Computed values

* MgZn5CdO7 in No. 8: MACE-MPA-0 (machine-learned potential) bulk modulus 117 GPa
* BaMg2Au2 in No. 139: PET-MAD-S 1.6 (machine-learned potential) shear modulus (Hill average) 18.05 GPa, Young's modulus (Hill average) 48.21 GPa, elastic constant C11 67.37 GPa, elastic constant C12 38.01 GPa, elastic constant C13 41.10 GPa, elastic constant C33 63.76 GPa
* Ca2SiO4 in P21/m: MACE-MPA-0 (machine-learned potential) lowest optical phonon at the zone centre (negative if imaginary) -60.99 cm⁻¹
* BaInP in No. 156, with the lattice vectors of SrInP: DFT (r2SCAN) mean distance to the nearest neighbour 2.822 Å, mean distance from the Ba site to its 3 nearest neighbours 3.097 Å
* PbCdSnS3 in No. 156: N12 volume 23.2 Å³/atom
* CaSn2S3 in No. 139: MN15 volume 24.5 Å³/atom
* In3As2 in No. 164: DFT-PBEsol volume 25.3 Å³/atom
* Li3YSc2S3Te3 in P31m, +1.6% biaxial strain in the (10-10) plane: PET-OMAD-S (machine-learned potential) energy relative to the unstrained cell 2.940 meV/atom, mean in-plane stress, positive in tension 1.235 GPa
* SrPbTi2O6 in No. 25: DFT (r2SCAN) (remark: doubtful) electron effective mass 0.75 m_e
* GeGa2O4 in No. 40: DFT-PBEsol elastic Debye temperature 305.0 K
* AlN in No. 225, -3% equibiaxial strain in (110): r2SCAN+rVV10 volume 7.8 Å³/atom [measured: unstrained AlN (P63mc): volume = 10.43 Å³/atom (diffraction)]
* BaAg2SnS2Se2 in No. 5, +2% equibiaxial strain in (001): PET-OMat-S+D3(BJ) (machine-learned potential) energy relative to the unstrained cell 3.022 meV/atom, mean in-plane stress, positive in tension 0.912 GPa